First-principles data

calcite-type vanadium(III) borate
functional: HSE06+D3
volume per atom: 8.8 Å³/atom
observed: volume = 8.64 Å³/atom (diffraction)